When ordered Hf<sub>0.5</sub>Zr<sub>0.5</sub>S<sub>0.5</sub>Se<sub>1.5</sub> (space group P3m1) (-1.5% biaxial strain in the (0001) plane) is calculated with PBE+D3(BJ) (remark: without LO-TO splitting), the top optical phonon is 324 cm-1.
When rock-salt ZrN (space group Fm-3m) (+1.5% uniaxial strain along [001]) is calculated with MACE-MPA-0 (machine-learned potential) (remark: without LO-TO splitting), the top optical phonon is 414 cm-1.
We ran DFT (r2SCAN) on 2H-ScCuO<sub>2</sub> (-1.2% biaxial strain in the (10-10) plane) (remark: without LO-TO splitting) and found that its top optical phonon is 772 cm-1.
When In2AlPSb2 (space group I-4m2) is calculated with optB88-vdW (remark: without LO-TO splitting), the top optical phonon is 315 cm-1.
We ran DFT (LDA) on WS2 (space group P63/mmc) (+2% uniaxial strain along [11-20], other dimensions held) (remark: without LO-TO splitting) and found that its top optical phonon is 438 cm-1. As measured, unstrained WS2 (P63/mmc) has a highest zone-centre phonon of 438.3 cm⁻¹ (powder, 300 K, infrared reflectance).
We ran DFT (PBE) on ordered Ge<sub>0.5</sub>Si<sub>0.5</sub>O<sub>2</sub> (space group Cmmm) (remark: without LO-TO splitting) and found that its top optical phonon is 846 cm-1.
When Ga4PN3 (space group P-43m) is calculated with DFT (LDA) (remark: without LO-TO splitting), the top optical phonon is 568 cm-1.
When c-BN (+3% uniaxial strain along [111], other dimensions held) is calculated with GFN1-xTB (tight binding) (remark: without LO-TO splitting), the top optical phonon is 995 cm-1. Experimentally, unstrained BN (zinc blende, F-43m) has a highest zone-centre phonon of 1055 cm⁻¹ (UV Raman).
We ran DFT (PBEsol) on SiGe (space group P63/mmc) (-1.2% uniaxial strain along [11-20]) (remark: without LO-TO splitting) and found that its top optical phonon is 474 cm-1. In experiments on Si0.5Ge0.5 (diamond-type random alloy, Fd-3m), the highest zone-centre phonon is 490 cm⁻¹ (film, 300 K, Raman scattering).
We ran DFT (PBE) on alpha-GeTe (remark: without LO-TO splitting) and found that its top optical phonon is 141 cm-1. In experiments on GeTe (R3m), the highest zone-centre phonon is 123 cm⁻¹ (rhombohedral, A1 mode, Raman).
When Ni<sub>2</sub>NCl (space group P-4m2) is calculated with DFT (PBEsol) (remark: without LO-TO splitting), the top optical phonon is 729 cm-1.
When TaCo<sub>7</sub> (space group P4/mmm) is calculated with PET-OMat-S (machine-learned potential) (remark: without LO-TO splitting), the top optical phonon is 246 cm-1.
We ran MACE-MPA-0 (machine-learned potential) on KBaFe<sub>4</sub>As<sub>4</sub> (space group C2/m) (remark: without LO-TO splitting) and found that its top optical phonon is 277 cm-1.
We ran MACE-MPA-0 (machine-learned potential) on a sheet of GaSbSeTe<sub>2</sub> (remark: without LO-TO splitting) and found that its top optical phonon is 205 cm-1.
We ran DFT (PBE) on ZrSiO<sub>4</sub> (space group Cmmm) (remark: without LO-TO splitting) and found that its top optical phonon is 813 cm-1. Experimentally, ZrSiO4 (zircon, tetragonal, I41/amd) has a highest zone-centre phonon of 1008 cm⁻¹ (Raman spectroscopy).
When CoZnAl (space group F-43m) is calculated with DFT (PBE) (remark: without LO-TO splitting), the top optical phonon is 291 cm-1.
We ran DFT (PBE) on a sheet of ordered GaTe<sub>0.5</sub>Se<sub>0.5</sub> (+2% uniaxial strain along a shortest lattice vector, other dimensions held) (remark: without LO-TO splitting) and found that its top optical phonon is 275 cm-1.
We ran PBE+D3(BJ) on ZnTe (space group P6<sub>2</sub>22) (remark: without LO-TO splitting) and found that its top optical phonon is 206 cm-1. Measurements on ZnTe (zinc blende, F-43m) find a highest zone-centre phonon of 177 cm⁻¹ (single crystal, 300 K, off-resonance Raman).
When SrPbDySbO6 (space group F-43m) is calculated with SevenNet-0 (machine-learned potential) (remark: without LO-TO splitting), the top optical phonon is 776 cm-1.
When Al<sub>6</sub>P<sub>5</sub>As (space group Pmm2) is calculated with PET-OMat-S (machine-learned potential) (remark: without LO-TO splitting), the top optical phonon is 452 cm-1.
We ran DFT (PBE) on HfTaC<sub>2</sub> (space group P4/mmm) (on the lattice of TiTaC2) (remark: without LO-TO splitting) and found that its top optical phonon is 717 cm-1.
When ordered AlP<sub>0.5</sub>As<sub>0.5</sub> (space group R3m) (-1.2% biaxial strain in the (0001) plane) is calculated with DFT (PBEsol) (remark: without LO-TO splitting), the top optical phonon is 423 cm-1.
When NaLuO<sub>2</sub> (space group R-3m) is calculated with DFT (PBE) (remark: without LO-TO splitting), the top optical phonon is 485 cm-1.
When FePdB<sub>2</sub> (space group Amm2) is calculated with PET-OMat-S (machine-learned potential) (remark: without LO-TO splitting), the top optical phonon is 722 cm-1.